Computed values

1. Ca2MnF6 (space group P42/mnm): r²SCAN+U shear modulus 26 GPa, Young's modulus (Y) 69 GPa
2. spinel Ni2CoO4 (space group Fd-3m, No. 227): r²SCAN calculated density 5.95 g/cm³, energy above the convex hull of competing phases -27 meV per atom, cohesive energy Ec 4.86 eV/atom, density of states at the Fermi energy 0.27 per eV per atom
3. trigonal LaAlSi2 (space group P-3m1, No. 164): r²SCAN mean atomic volume 21.8 Å3/atom [measured: volume = 21.80 Å³/atom (diffraction)]
4. MnGaAl (space group Amm2): r²SCAN highest magnetic moment on any atom 2.38 Bohr magnetons, saturation magnetisation μ_0M_s 0.00 T, magnitude of the spin polarization at the Fermi level 0.00 %, energy advantage of parallel spin alignment over the best alternative arrangement -34 meV per magnetic atom
5. WC-type ZrS: r²SCAN mean atomic volume 17.9 Å3/atom [measured: ZrS (P4/nmm): volume = 19.88 Å³/atom (diffraction)]
6. BaZn2O3 (space group Immm): AFQMC on cohesion (with the RPA's size correction) AFQMC cohesive energy 4.24 eV/atom, ratio of the correlation contribution to the total cohesive energy 41 %
7. hexagonal perovskite BaNiO3: r²SCAN+U magnetic moment 0.00 μB per atom
8. BaInF5 (space group C2/c): G₀W₀@r²SCAN (with r²SCAN's spin-orbit coupling added) computed lowest direct energy gap at the G0W0 level including spin–orbit interaction 8.55 eV, smallest vertical gap minus band gap by single-shot GW including spin-orbit effects 0.12 eV
9. tetragonal Nb5H4 (space group I4/m, No. 87): r²SCAN compression modulus 190 GPa
10. Sr3(SeO3)2Cl2 (space group C2): r²SCAN shear modulus 20 GPa, Young's modulus (Y) 52 GPa
11. cubic ZrIrBi (space group F-43m, No. 216): r²SCAN calculated density 12.23 g/cm³, energy above the convex hull of competing phases -140 meV per atom, cohesive energy Ec 5.82 eV/atom
12. monoclinic Na3BS3 (space group C2/c, No. 15): diffusion Monte Carlo on cohesion (with LDA's fixed nodes) E_coh (DMC) 3.72 eV/atom